| Crystal | Symmetry | observed | Functional | Remark | Result |
|---|---|---|---|---|---|
| Heusler Ni₂TiAl | - | density = 6.38 g/cm³ (DO3) | DFT-PBEsol | - | density 6.45 g/cm³; states at Fermi level 0.88 per eV per atom |
| Ba₂SbCl | R3̄m, rhombohedral | - | r2SCAN+rVV10 | without LO-TO splitting | top optical phonon 126 cm-1 |
| K₃BiF₆ (potassium bismuth fluoride) | Fm3̄m, cubic | - | DFT-HSE06 | - | computed least direct gap 6.00 eV |
| zinc hexafluorostannate | Fm3̄m, cubic | - | DFT-PBEsol | without LO-TO splitting | top optical phonon 629 cm-1 |
| omeiite (OsAs₂) | - | - | DFT-PBEsol | - | mean width of the phonons, as a share of their frequency, at 300 K by the Boltzmann equation in PBEsol 0.4 %; lattice thermal conductivity in PBEsol at 300 K in the worst direction 29.80 W/(m K); ratio of the lattice thermal conductivity in PBEsol at 300 K in the best direction to that in the worst 1.1; lattice thermal conductivity in its best direction at 300 K by the Boltzmann equation in PBEsol 32.42 W/(m K); free path beyond which half of the heat is carried at 300 K by the Boltzmann equation in PBEsol 81.3 nm; mean lattice thermal conductivity with one isotope of each element at 300 K by the Boltzmann equation in PBEsol 31.73 W/(m K) |
| Tl3AlF6 | Fm-3m | - | r2SCAN, of the electrons alone, at long wavelengths | - | refractive index 1.760; birefringence 0.000 |
| lithium antimony hexafluoride | Fm3̄m, cubic | - | DFT-r2SCAN | - | electronic permittivity 1.86; lowest optical vibration at Γ -52 cm⁻¹; highest vibration at Γ, with the longitudinal shift 709 cm⁻¹ |
| KLiSe (potassium lithium selenide) | P4/nmm, tetragonal | - | DFT-r2SCAN | - | net moment 0.0 μB/atom |
| magnesium hexafluorostannate | Fm3̄m, cubic | - | DFT-r2SCAN | - | computed band gap 6.1 eV |
| NaZnP (sodium zinc phosphide) | P4/nmm, tetragonal | - | DFT-HSE06 | - | computed band gap 1.8 eV |
| ThSb | Fm-3m | - | r2SCAN+rVV10 | - | density 9.18 g/cm³; energy above competing phases -46 meV/atom; cohesive energy 5.66 eV/atom; states at Fermi level 0.73 per eV per atom |
| Au-Ti-Al compound Au₂TiAl | Fm3̄m, cubic | - | DFT-PBEsol | - | density 12.01 g/cm³; states at Fermi level 0.54 per eV per atom |
| NaMgAs (sodium magnesium arsenide) | P4/nmm, tetragonal | - | DFT-HSE06 | - | computed band gap 1.8 eV |
| dipotassium hexafluoronickelate | Fm3̄m, cubic | - | r2SCAN, of the electrons alone, at long wavelengths | - | birefringence 0.000; refractive index 1.534 |
| Sr-Zn-Al compound SrZnAl₃ | I4mm, tetragonal | - | isotropic Eliashberg theory in r2SCAN | - | superconducting temperature by isotropic Eliashberg theory in r2SCAN 0.0 K |
| lithium metaplumbate | C2/c, monoclinic | - | DFT-HSE06 | - | computed least direct gap 2.59 eV; computed band gap with spin-orbit coupling 2.39 eV; density 7.01 g/cm³; energy above competing phases -18 meV/atom |
| WH2 | Fm-3m | - | DFT-r2SCAN | - | spread of the superconducting gap over the Fermi surface in r2SCAN 34 %; coherence length without defects 32 nm; London penetration depth without defects in r2SCAN 37 nm; product of λ and the phonons' mean square energy in r2SCAN 1697 meV²; logarithmic mean energy of the phonons that couple in r2SCAN 12.0 meV |
| zirconium tin carbide MAX phase | - | - | DFT-PBEsol | - | ratio of the highest to the lowest resistivity by direction 1.79; phonon-limited resistivity at 300 K along the best direction 14.62 μΩ cm; resistivity at 300 K of a square wire 8 nm wide 27.6 μΩ cm; Drude lifetime of the electrons at 300 K 12.8 fs; plasma energy in PBEsol 4.72 eV; phonon-limited resistivity at 77 K by Ziman's formula 2.37 μΩ cm |
| tantalum dihydride | Fm3̄m, cubic | - | anisotropic Eliashberg theory in PBEsol | - | superconducting temperature by anisotropic Eliashberg theory 5.1 K |
| Heusler Ni₂ZrAl | - | - | DFT-r2SCAN | - | volume 14 Å³/atom |
| half-Heusler LiMgBi | - | - | DFT-r2SCAN | - | density 5.13 g/cm³; energy above competing phases -80 meV/atom; cohesive energy 2.40 eV/atom |
| Ba-Pt-Al compound BaPtAl₃ | I4mm, tetragonal | - | DFT-r2SCAN | - | energy of formation -0.7 eV/atom |
| Cr3Si-type Mo₃Pt | - | volume = 15.50 Å³/atom (diffraction) | DFT-PBEsol | - | volume 15 Å³/atom |
| Ti3AlN | Pm-3m | - | DFT-r2SCAN | - | density 4.41 g/cm³; energy above competing phases 55 meV/atom; cohesive energy 5.52 eV/atom; states at Fermi level 0.78 per eV per atom |